{"formula": "InGaS2", "sg": "P63mc", "xc": "PBE+D3(BJ)", "cell volume per atom [Å³/atom]": 24}
{"formula": "C1 N1 Ta2", "sg": "Imm2", "xc": "DFT (PBEsol)", "cell volume per atom [Å³/atom]": 11}
{"formula": "TaNbC2", "sg": "P-6m2", "xc": "DFT-LDA", "cell volume per atom [Å³/atom]": 11}
{"formula": "sphalerite-type CdSe", "experiment": "CdSe (P63mc): volume = 28.05 Å³/atom (diffraction)", "xc": "PBE+D3(BJ)", "cell volume per atom [Å³/atom]": 29}
{"formula": "ordered Si0.5Sn0.375Ge0.125", "sg": "P-43m", "xc": "r2SCAN meta-GGA", "cell volume per atom [Å³/atom]": 26}
{"formula": "Ba1 O6 Sr1 Ti2", "sg": "P4/mmm", "xc": "BLYP", "cell volume per atom [Å³/atom]": 13}
{"formula": "Heusler MnCo2Si", "experiment": "volume = 11.09 Å³/atom (diffraction)", "xc": "DFT-LDA", "cell volume per atom [Å³/atom]": 10}
{"formula": "cubic InAs", "sg": "F-43m", "experiment": "volume = 27.79 Å³/atom (diffraction)", "xc": "DFT-LDA", "cell volume per atom [Å³/atom]": 28}
{"formula": "ordered ZnS0.5Se0.5", "sg": "Pmc21", "xc": "DFT-LDA", "cell volume per atom [Å³/atom]": 20}
{"formula": "CuSe2", "sg": "Pnnm", "experiment": "volume = 20.40 Å³/atom (diffraction)", "xc": "SevenNet-l3i5 (machine-learned potential)", "cell volume per atom [Å³/atom]": 20}
{"formula": "Cd4 S2 Se3 Zn1", "sg": "Cm", "xc": "PET-OMAD-S (machine-learned potential)", "cell volume per atom [Å³/atom]": 25}
{"formula": "rutile VO2", "sg": "P42/mnm", "experiment": "volume = 9.77 Å³/atom (diffraction)", "xc": "MACE-MPA-0 (machine-learned potential)", "remark": "doubtful: it relaxed to a cell whose proportions differ from the given one's by over 8%", "cell volume per atom [Å³/atom]": 10}